Calculated properties

We ran DFT-HSE06 on RbK4CuAs2 in R-3m and found that its formation energy per atom is -0.39 eV atom⁻¹.

When Mo3Al4 in I4/mmm is calculated with MS0, the theoretical band gap is 0.00 eV.

When C40 VSi2 is calculated with MVS, the electronic DOS in a window of about ±0.2 eV centered on the Fermi energy is 0.498 states/eV per atom.

We ran PBEsol+DMFT on VW4S6Se4 in P3m1 and found that its long-time d-shell moment in the paramagnet (maximum over sites) is 0.618 μ_B, its largest instantaneous d-electron local moment is 1.932 μ_B and its QP mass enhancement is 1.297.

When wurtzite HgTe is calculated with TM, the V/N is 34.8 Å³ per atom. In the lab, HgTe (F-43m) shows a volume of 34.01 Å³/atom (diffraction).

When BeZn3TeS3 in Ima2 is calculated with LDA+U, the effective mass of electrons is 0.26 m0.

When MgSbF5 in Immm is calculated with DFT-PBEsol (remark: doubtful), the mean NN distance is 1.995 Å.

When Na2MnF6 in P-31m (in the ferromagnetic phase) is calculated with DFT-HSE06, the total magnetic moment per atom is 0.33 Bohr magnetons per atom.

When Mg2Ta2O7 in C2/m is calculated with DFT-HSE06, the theoretical band gap is 5.44 eV.

When MnCu4Zn5 in P4/mmm is calculated with PBEsol+SOC, the total magnetic moment per atom is 0.27 Bohr magnetons per atom.

We ran DFT-r2SCAN on InGa6Sb5As2 in R3m ((0001) biaxial strain, ε = -3%) and found that its V/N is 26.7 Å³ per atom.

We ran DFT-PBEsol on SiGe7 in P-4m2 (at 3 GPa) (remark: doubtful: the gap is so narrow that the bands may be inverted) and found that its directional harmonic mean hole mass ⟨1/mh*⟩⁻¹ is 0.082 m0.